Simulation summary

Ga3AlAs4 (Pm), +4.5% shear strain between [001] and [100] / LDA / electron effective mass 0.06 mₑ
tetragonal Al₂AsSb (No. 123) / r²SCAN / ρ 4.945 g/cm³ / average distance from each atom to its closest neighbor 2.752 Å / unit-cell parameter a 3.910 Å / unit cell dimension c 5.504 Å / average As-site bond length (6 nearest neighbors) 2.761 Å
TiNb5N6 (P-6m2) / PET-MAD-S 1.6 (machine-learned potential) / wavenumber of the lowest-lying optical phonon at the Brillouin zone centre (negative if imaginary) 84.32 cm-1
Hf2SiN3 (C2/m) / PBEsol / ρ 11.48 g/cm³ / average distance from each atom to its closest neighbor 2.043 Å / unit-cell parameter a 13.35 Å / lattice parameter b 2.942 Å / unit cell dimension c 6.401 Å / conventional unit cell angle β 100.4 °
NbW (Cmmm), at 3 GPa / PET-OMat-S (machine-learned potential) / atomic volume 17 A^3/atom
orthorhombic PbIn₂O₄ (No. 40) / PBEsol (remark: doubtful) / direction-averaged hole mass mh (harmonic mean) 1.929 mₑ
4H-SiC (P63mc) / LDA / ΔHf -0.3 eV per atom; vs experiment: formation enthalpy = -66.6 kJ/mol (4H)
monoclinic Pt₅Te₄ (No. 14) / PBEsol / ΔHf -0.3 eV per atom
CdI2-type ZrSe₂, in the unit cell of SnSe₂ / HSEsol / calculated Eg 0.8 eV; vs experiment: unstrained ZrSe2 (P-3m1): band gap = 1.18 eV
fluorite-type CoSi₂ (No. 225), under biaxial strain of -1.5% in the (111) plane, other dimensions fixed / rSCAN / average DOS within approximately ±0.2 eV of the Fermi level 0.309 states/eV per atom / ⟨vF⟩ 8.158 10⁵ m/s
Nb5C6 (P63/mcm) / PET-OMat-S (machine-learned potential) (remark: without LO-TO splitting) / highest phonon wavenumber at q = 0 (without LO–TO splitting) 679 cm-1
monoclinic RuPtNi₂Si₄ (No. 6), under uniaxial strain of -1.5% in the [100] direction / PBE / atomic volume 13 A^3/atom
tetragonal HfZrO₄ (No. 115), under uniaxial strain of +3% in the [001] direction, other dimensions fixed / r²SCAN / calculated minimum direct band gap 4.919 eV
Li5TaSe5 (C2/m) / LAK / atomic volume 22 A^3/atom
orthorhombic TiVW₂N₂ (No. 21) / PET-OMat-S (machine-learned potential) / VRH shear modulus G 82.35 GPa / isotropic Young's modulus in the Voigt–Reuss–Hill (VRH) scheme 220.0 GPa / highest zone-center phonon frequency of the computed cell 699.4 cm-1 / ΔE vs. Imm2 order -0.661 meV per atom / Poisson's ratio (Voigt–Reuss–Hill average) 0.336 / vL (polycrystal) 5.374 km/s
cubic LiMg₂Zn (No. 225) / PET-OMAD-S (machine-learned potential) / atomic volume 18 A^3/atom